Simulation summary

Calculations on RuMo intermetallic (P-3m1) (on the lattice of RuIr) with PBEsol yield a mean density of states in a window of roughly ±0.2 eV centred on E$_F$ of 0.873 states/eV per atom and an average v$_F$ of 4.571 10⁵ m/s.
With WC, we obtain for Nb$_2$InC MAX phase a mean density of states in a window of roughly ±0.2 eV centred on E$_F$ of 0.438 states/eV per atom.
With PBE, we obtain for rutile-type IrO$_2$ (+2.4% biaxial strain in the (001) plane) a mean density of states in a window of roughly ±0.2 eV centred on E$_F$ of 0.510 states/eV per atom.
With PBEsol, we obtain for diamond cubic Sn (+0.5% biaxial strain in the (001) plane) a mean density of states in a window of roughly ±0.2 eV centred on E$_F$ of 0.072 states/eV per atom, an isotropic shear modulus μ (Hill approximation) of 21.73 GPa, a VRH Young's modulus of 55.45 GPa, a Hill-averaged Poisson ratio of 0.276, a longitudinal sound speed in the polycrystalline material of 3.529 km/s and a v$_t$ (polycrystal) of 1.964 km/s. Experiment gives unstrained Sn (I41/amd) a shear modulus of 18 GPa (cast) and a transverse speed of sound of 1594 m/s (293 K). Experiment gives unstrained Sn (beta (white tin), I41/amd) a Poisson's ratio of 0.33. Experiment gives unstrained Sn (phase not stated) a longitudinal speed of sound of 3.32 km/s (plate (bulk) velocity). Experiment gives unstrained Sn (β, I41/amd) a Young's modulus of 49.9 GPa (293 K).
With r2SCAN, we obtain for HfZr2N3 (P-3m1) a mean density of states in a window of roughly ±0.2 eV centred on E$_F$ of 0.304 states/eV per atom.
With r2SCAN, we obtain for W (P6/mmm) a mean density of states in a window of roughly ±0.2 eV centred on E$_F$ of 1.246 states/eV per atom, an average v$_F$ of 3.690 10⁵ m/s, a ħω_p (directional average) of 6.529 eV, an ω$_p$ (basal plane) of 5.372 eV, an unscreened plasma frequency along c of 8.375 eV and a ρ$_{0λ}$ averaged over transport directions of 5.662 10⁻¹⁶ Ω m². When W (Im-3m) is measured, the plasma energy is 7 eV (infrared surface-wave interferometry) and the product of resistivity and mean free path is 10.1 10⁻¹⁶ Ω m² (film, by Fuchs' model, Fuchs-Sondheimer fit of resistivity against thickness).
With LDA, we obtain for MoWSi4 (Cmmm) (remark: doubtful) a mean density of states in a window of roughly ±0.2 eV centred on E$_F$ of 0.086 states/eV per atom.
With PBEsol, we obtain for titanium tungsten germanide (TiWGe) (R3m) a mean density of states in a window of roughly ±0.2 eV centred on E$_F$ of 1.016 states/eV per atom and an average v$_F$ of 2.985 10⁵ m/s.
With PBE, we obtain for CaF2-type PtGa$_2$ a mean density of states in a window of roughly ±0.2 eV centred on E$_F$ of 0.418 states/eV per atom and an average v$_F$ of 9.901 10⁵ m/s.
With r2SCAN, we obtain for ZrCu2In (Fm-3m) a mean density of states in a window of roughly ±0.2 eV centred on E$_F$ of 0.306 states/eV per atom and an average v$_F$ of 7.426 10⁵ m/s.
With PBEsol, we obtain for zirconium titanium nitride (Zr$_3$TiN$_4$) (Cmmm) a mean density of states in a window of roughly ±0.2 eV centred on E$_F$ of 0.386 states/eV per atom.
Calculations on Li (Fm-3m) with PBEsol yield a mean density of states in a window of roughly ±0.2 eV centred on E$_F$ of 0.497 states/eV per atom, an average v$_F$ of 7.954 10⁵ m/s, a ħω_p (directional average) of 6.642 eV and a ρ$_{0λ}$ averaged over transport directions of 9.386 10⁻¹⁶ Ω m². Experimentally, Li (Im-3m) has a plasma energy of 6.4 eV (by fitting optical data).
Calculations on Pt$_3$Ir intermetallic (P-6m2) (on the lattice of Ru3Ir) with PBE yield a mean density of states in a window of roughly ±0.2 eV centred on E$_F$ of 1.506 states/eV per atom and an average v$_F$ of 3.371 10⁵ m/s.
Calculations on nickeline (NiAs) (P63/mmc) (+1% biaxial strain in the (11-20) plane) with PBE yield a mean density of states in a window of roughly ±0.2 eV centred on E$_F$ of 0.577 states/eV per atom, an average v$_F$ of 5.720 10⁵ m/s, an energy relative to the unstrained structure of 1.558 meV atom⁻¹ and a ⟨σ$_∥$⟩ (tension positive) of 1.648 GPa.
Calculations on AuAg intermetallic (P4/mmm) with PBE+SOC yield a mean density of states in a window of roughly ±0.2 eV centred on E$_F$ of 0.236 states/eV per atom and an average v$_F$ of 11.75 10⁵ m/s.
Calculations on CrB-type NiB (-1.2% biaxial strain in the (100) plane) with r2SCAN yield a mean density of states in a window of roughly ±0.2 eV centred on E$_F$ of 0.269 states/eV per atom, an average v$_F$ of 4.726 10⁵ m/s, a ħω_p (directional average) of 4.967 eV, a ρ$_{0λ}$ averaged over transport directions of 11.33 10⁻¹⁶ Ω m², an energy relative to the unstrained structure of 3.107 meV atom⁻¹ and a ⟨σ$_∥$⟩ (tension positive) of -5.434 GPa.